CaRh2Zn2B (P4/mmm) | DFT (r2SCAN) | resistivity from phonons at 300 K (in the basal plane) 23.95 μΩ cm | resistivity from phonons at 300 K (along c) 21.52 μΩ cm | electron-phonon coupling constant λ 0.377 | electrons' mean free path at 300 K 7.829 nm
Ti3TaZn2 intermetallic (P-3m1, no. 164), with the lattice vectors of Ti3TaSn2 | DFT-PBEsol (remark: doubtful) | resistivity from phonons at 300 K (in the basal plane) 179.0 μΩ cm | resistivity from phonons at 300 K (along c) 148.9 μΩ cm | electron-phonon coupling constant λ 1.041 | electrons' mean free path at 300 K 0.905 nm
α-zirconium (P63/mmc, no. 194) | DFT-PBEsol | resistivity from phonons at 300 K (in the basal plane) 54.10 μΩ cm | resistivity from phonons at 300 K (along c) 43.85 μΩ cm | electron-phonon coupling constant λ 0.737 | electrons' mean free path at 300 K 3.042 nm; vs experiment: resistivity 41 μΩ cm (α, hcp, 298 K), resistivity 40.5 μΩ cm (hexagonal, 273 K, large crystals, mean value), electron–phonon coupling constant 0.41 (hcp)
scandium hafnium nitride ScHf2N3 (P-3m1, no. 164) | DFT (r2SCAN) | resistivity from phonons at 300 K (in the basal plane) 14.07 μΩ cm | resistivity from phonons at 300 K (along c) 16.01 μΩ cm | electron-phonon coupling constant λ 0.608 | electrons' mean free path at 300 K 6.838 nm
BaLaZn4 intermetallic (P6/mmm, no. 191) | DFT-PBEsol (remark: doubtful) | resistivity from phonons at 300 K (in the basal plane) 79.61 μΩ cm | resistivity from phonons at 300 K (along c) 398.3 μΩ cm | electron-phonon coupling constant λ 1.935 | electrons' mean free path at 300 K 1.942 nm
ordered Zr0.5Ti0.5B2 (P6/mmm, no. 191) | DFT-PBEsol | resistivity from phonons at 300 K (in the basal plane) 4.970 μΩ cm | electron-phonon coupling constant λ 0.107 | electrons' mean free path at 300 K 44.49 nm
PtCuGa4 intermetallic (P4/mmm, no. 123) | DFT (r2SCAN) | resistivity from phonons at 300 K (in the basal plane) 10.27 μΩ cm | resistivity from phonons at 300 K (along c) 11.01 μΩ cm | electron-phonon coupling constant λ 0.544 | electrons' mean free path at 300 K 9.339 nm
NbTa2W3 intermetallic (P4/mmm, no. 123) | DFT (r2SCAN) | resistivity from phonons at 300 K (in the basal plane) 6.643 μΩ cm | resistivity from phonons at 300 K (along c) 8.023 μΩ cm | electron-phonon coupling constant λ 0.450 | electrons' mean free path at 300 K 11.02 nm
MgTaNi2 intermetallic (P4/mmm, no. 123) | DFT (r2SCAN) | resistivity from phonons at 300 K (in the basal plane) 17.44 μΩ cm | resistivity from phonons at 300 K (along c) 17.00 μΩ cm | electron-phonon coupling constant λ 0.319 | electrons' mean free path at 300 K 9.457 nm
BaY3Al8 intermetallic (P3m1, no. 156) | DFT (r2SCAN) | resistivity from phonons at 300 K (in the basal plane) 54.34 μΩ cm | resistivity from phonons at 300 K (along c) 40.71 μΩ cm | electron-phonon coupling constant λ 0.495 | electrons' mean free path at 300 K 4.474 nm
Mg6GaSn intermetallic (P4/mmm, no. 123) | DFT (r2SCAN) | resistivity from phonons at 300 K (in the basal plane) 8.587 μΩ cm | resistivity from phonons at 300 K (along c) 9.052 μΩ cm | electron-phonon coupling constant λ 0.419 | electrons' mean free path at 300 K 13.12 nm
YCuZnAl (R3m) | DFT (r2SCAN) | resistivity from phonons at 300 K (in the basal plane) 19.07 μΩ cm | resistivity from phonons at 300 K (along c) 40.78 μΩ cm | electron-phonon coupling constant λ 0.483 | electrons' mean free path at 300 K 6.950 nm
calcium palladium copper germanide CaPdCuGe2 (I-4m2, no. 119) | DFT (r2SCAN) | resistivity from phonons at 300 K (in the basal plane) 23.41 μΩ cm | resistivity from phonons at 300 K (along c) 14.23 μΩ cm | electron-phonon coupling constant λ 0.539 | electrons' mean free path at 300 K 6.378 nm
Ti3Nb2Au intermetallic (P4/mmm, no. 123) | DFT-PBEsol (remark: doubtful) | resistivity from phonons at 300 K (in the basal plane) 53.48 μΩ cm | resistivity from phonons at 300 K (along c) 154.7 μΩ cm | electron-phonon coupling constant λ 1.488 | electrons' mean free path at 300 K 1.159 nm
molybdenum hemicarbide (P-3m1, no. 164), with the lattice vectors of Ta2C | DFT-PBEsol | resistivity from phonons at 300 K (in the basal plane) 19.68 μΩ cm | resistivity from phonons at 300 K (along c) 13.87 μΩ cm | electron-phonon coupling constant λ 0.537 | electrons' mean free path at 300 K 4.772 nm; vs experiment: unstrained Mo2C (Pbcn): electron–phonon coupling constant 0.51 (polycrystal, by McMillan's formula, inverted McMillan formula); unstrained Mo2C (hexagonal, P63/mmc): resistivity 71 μΩ cm, resistivity 41 μΩ cm (single crystal, along c, approximate, annealed at 2200 C for 4 h)
LaTi2Si2N (I4/mmm) | DFT (r2SCAN) | resistivity from phonons at 300 K (in the basal plane) 113.5 μΩ cm | resistivity from phonons at 300 K (along c) 94.48 μΩ cm | electron-phonon coupling constant λ 0.853 | electrons' mean free path at 300 K 1.641 nm
AgSc4Zr intermetallic (P4/mmm, no. 123) | DFT (r2SCAN) | resistivity from phonons at 300 K (in the basal plane) 77.06 μΩ cm | resistivity from phonons at 300 K (along c) 160.7 μΩ cm | electron-phonon coupling constant λ 0.700 | electrons' mean free path at 300 K 2.038 nm
YMgB4 (P6/mmm), 2 + 2 superlattice | DFT-PBEsol | resistivity from phonons at 300 K (in the basal plane) 18.33 μΩ cm | resistivity from phonons at 300 K (along c) 51.70 μΩ cm | electron-phonon coupling constant λ 0.523 | electrons' mean free path at 300 K 7.000 nm
HfNbRh6 intermetallic (P4/mmm, no. 123) | DFT (r2SCAN) | resistivity from phonons at 300 K (in the basal plane) 8.685 μΩ cm | resistivity from phonons at 300 K (along c) 11.29 μΩ cm | electron-phonon coupling constant λ 0.261 | electrons' mean free path at 300 K 11.47 nm
ZrZn2Si (P4/mmm), on the lattice of TiZn2Si | DFT-PBEsol | resistivity from phonons at 300 K (in the basal plane) 5.344 μΩ cm | resistivity from phonons at 300 K (along c) 8.718 μΩ cm | electron-phonon coupling constant λ 0.198 | electrons' mean free path at 300 K 21.85 nm
NbWAl intermetallic (I4mm, no. 107), with the lattice vectors of VWAl | DFT-PBEsol | resistivity from phonons at 300 K (in the basal plane) 38.71 μΩ cm | resistivity from phonons at 300 K (along c) 30.57 μΩ cm | electron-phonon coupling constant λ 0.542 | electrons' mean free path at 300 K 3.925 nm
platinum boride Pt3B2 (R-3c, no. 167) | DFT (r2SCAN) | resistivity from phonons at 300 K (in the basal plane) 11.06 μΩ cm | resistivity from phonons at 300 K (along c) 7.978 μΩ cm | electron-phonon coupling constant λ 0.221 | electrons' mean free path at 300 K 20.34 nm
MoNiAs (P-62m) | DFT (r2SCAN) | resistivity from phonons at 300 K (in the basal plane) 107.0 μΩ cm | resistivity from phonons at 300 K (along c) 109.4 μΩ cm | electron-phonon coupling constant λ 0.645 | electrons' mean free path at 300 K 2.386 nm
Y4Ga2Al intermetallic (R-3m, no. 166), with the lattice vectors of Ca4Ga2Al | DFT (r2SCAN) (remark: doubtful) | resistivity from phonons at 300 K (in the basal plane) 243.7 μΩ cm | resistivity from phonons at 300 K (along c) 231.8 μΩ cm | electron-phonon coupling constant λ 0.939 | electrons' mean free path at 300 K 1.309 nm
Y3ScIr4 intermetallic (P4/mmm, no. 123) | DFT-PBEsol (remark: doubtful) | resistivity from phonons at 300 K (in the basal plane) 3.897 μΩ cm | resistivity from phonons at 300 K (along c) 2.491 μΩ cm | electron-phonon coupling constant λ 0.079 | electrons' mean free path at 300 K 50.27 nm
LaMg6Al2 (P4/mmm) | DFT (r2SCAN) | resistivity from phonons at 300 K (in the basal plane) 13.39 μΩ cm | resistivity from phonons at 300 K (along c) 14.06 μΩ cm | electron-phonon coupling constant λ 0.275 | electrons' mean free path at 300 K 14.10 nm
SrCuSn3 intermetallic (I4mm, no. 107), with the lattice vectors of SrCuGe3 | DFT (r2SCAN) | resistivity from phonons at 300 K (in the basal plane) 9.169 μΩ cm | resistivity from phonons at 300 K (along c) 42.80 μΩ cm | electron-phonon coupling constant λ 0.272 | electrons' mean free path at 300 K 18.69 nm
HfTa2W3 intermetallic (P-3m1, no. 164), with the lattice vectors of TiTa2W3 | DFT (r2SCAN) | resistivity from phonons at 300 K (in the basal plane) 15.02 μΩ cm | resistivity from phonons at 300 K (along c) 18.74 μΩ cm | electron-phonon coupling constant λ 0.626 | electrons' mean free path at 300 K 5.254 nm
W2RhAl (I4/mmm), on the lattice of W2RhCo | DFT-PBEsol | resistivity from phonons at 300 K (in the basal plane) 25.37 μΩ cm | resistivity from phonons at 300 K (along c) 53.97 μΩ cm | electron-phonon coupling constant λ 0.707 | electrons' mean free path at 300 K 3.404 nm
YSc3 intermetallic (P63/mmc, no. 194) | DFT-PBEsol | resistivity from phonons at 300 K (in the basal plane) 113.4 μΩ cm | resistivity from phonons at 300 K (along c) 29.86 μΩ cm | electron-phonon coupling constant λ 0.585 | electrons' mean free path at 300 K 1.806 nm
Ti2WCu6 (P6/mmm) | DFT (r2SCAN) | resistivity from phonons at 300 K (in the basal plane) 34.68 μΩ cm | resistivity from phonons at 300 K (along c) 9.757 μΩ cm | electron-phonon coupling constant λ 0.233 | electrons' mean free path at 300 K 8.435 nm
zirconium molybdenum phosphide ZrMoP (P-62m, no. 189) | DFT-PBEsol | resistivity from phonons at 300 K (in the basal plane) 76.34 μΩ cm | resistivity from phonons at 300 K (along c) 32.09 μΩ cm | electron-phonon coupling constant λ 0.266 | electrons' mean free path at 300 K 6.063 nm